PBEsol predicts that chalcopyrite LiGaTe2 [I-42d] (at 1 GPa) has an atomic volume of 28.4 A^3/atom.

PET-OMat-S (machine-learned potential) predicts that zinc-blende InP [F-43m] (-0.75% uniaxial strain along [001]) has an atomic volume of 26.4 A^3/atom. Measurements on unstrained InP (F-43m) find a volume of 25.41 Å³/atom (diffraction).

Tersoff (force field) predicts that zincblende SiC (at 5 GPa) has an atomic volume of 10.1 A^3/atom. Measurements on SiC (F-43m) at ambient pressure find a volume of 10.35 Å³/atom (diffraction).

r2SCAN gives RbSe3Cl [R3m] an atomic volume of 34.0 A^3/atom.

PBE+D3 gives hcp Zn an atomic volume of 14.2 A^3/atom. Measurements on it find a volume of 15.21 Å³/atom (diffraction).

PBEsol predicts that Zr2N2S [P-3m1] (at 4 GPa) has an atomic volume of 13.9 A^3/atom. Measurements on Zr2N2S (P-3m1) at ambient pressure find a volume of 14.43 Å³/atom (diffraction).

PBEsol predicts that ordered Cs0.75Na0.25I [Pm-3m] has an atomic volume of 51.8 A^3/atom.

PBEsol predicts that AlNbO4 [C2/c] has an atomic volume of 9.4 A^3/atom.

PBEsol gives TiNb2N3 [P-6m2] an atomic volume of 10.3 A^3/atom.

PBEsol gives rutile RuO2 an atomic volume of 10.3 A^3/atom. In experiments on RuO2 (P42/mnm), the volume is 10.46 Å³/atom (diffraction).

PET-OMAD-S (machine-learned potential) predicts that YAu2 [I4/mmm] has an atomic volume of 20.1 A^3/atom.

PBE gives wurtzite ZnO an atomic volume of 12.4 A^3/atom. Measurements on ZnO (P63mc) find a volume of 11.90 Å³/atom (293 K, diffraction).

PET-OMat-S (machine-learned potential) gives kotulskite (PdTe) (-1.2% uniaxial strain along [0001]) an atomic volume of 21.9 A^3/atom. Experiment gives unstrained PdTe (P63/mmc) a volume of 21.17 Å³/atom (diffraction).

LDA predicts that NaCl-type ScS (at 4 GPa) has an atomic volume of 16.0 A^3/atom. As measured, ScS (Fm-3m) at ambient pressure has a volume of 17.23 Å³/atom (diffraction).

optB88-vdW gives antiperovskite Sc3BIn [Pm-3m] an atomic volume of 20.4 A^3/atom. In experiments on Sc3BIn (Pm-3m), the volume is 18.96 Å³/atom (diffraction).

PET-OMAD-S (machine-learned potential) predicts that defect chalcopyrite HgGa2Te4 [I-4] has an atomic volume of 31.3 A^3/atom.

PBE gives ordered Sc0.5Al0.5N [P3m1] an atomic volume of 12.6 A^3/atom.

PBE gives CuAl [P4/mmm] an atomic volume of 13.5 A^3/atom. In experiments on CuAl (C2/m), the volume is 14.03 Å³/atom (diffraction).

PET-OMat-S+D3(BJ) (machine-learned potential) gives ordered Si0.5Sn0.5 [P-6m2] (-0.8% biaxial strain in the (0001) plane) an atomic volume of 26.7 A^3/atom.

LDA gives NaAs3 [R-3m] an atomic volume of 31.7 A^3/atom.

PET-OMat-S (machine-learned potential) predicts that TaMo [P4/nmm] has an atomic volume of 16.9 A^3/atom.

PBE predicts that Hf2MoNbN4 [I-4m2] has an atomic volume of 11.1 A^3/atom.

optB88-vdW predicts that MgAgAs-type ScAuSn has an atomic volume of 23.1 A^3/atom. As measured, it has a volume of 22.04 Å³/atom (diffraction).

optB88-vdW gives C15 RbBi2 an atomic volume of 38.7 A^3/atom.

r2SCAN predicts that ZrSiC2 [R3m] has an atomic volume of 13.4 A^3/atom.

WC predicts that Li2CAs2 [I4/mmm] has an atomic volume of 26.8 A^3/atom.

PET-MAD-S 1.6 (machine-learned potential) predicts that alpha-LiGaO2 has an atomic volume of 8.8 A^3/atom. Experimentally, LiGaO2 (Pna21) has a volume of 10.75 Å³/atom (diffraction).

GFN1-xTB (tight binding) predicts that C [R-3m] (-3% biaxial strain in the (0001) plane) has an atomic volume of 8.2 A^3/atom. In experiments on unstrained C (Fd-3m), the volume is 5.67 Å³/atom (303 K, diffraction).

revPBE predicts that L12 NbRh3 has an atomic volume of 15.0 A^3/atom. Experimentally, it has a volume of 14.43 Å³/atom (diffraction).

PBE+D3(BJ) predicts that cubic BP has an atomic volume of 11.4 A^3/atom. As measured, it has a volume of 11.77 Å³/atom (diffraction).

LDA predicts that AuCu3-type LaSn3 has an atomic volume of 25.7 A^3/atom. Measurements on it find a volume of 27.34 Å³/atom (diffraction).

r2SCAN predicts that AlB2-type HfB2 (-1.6% uniaxial strain along [0001]) has an atomic volume of 9.8 A^3/atom. Experiment gives unstrained HfB2 (P6/mmm) a volume of 9.90 Å³/atom (diffraction).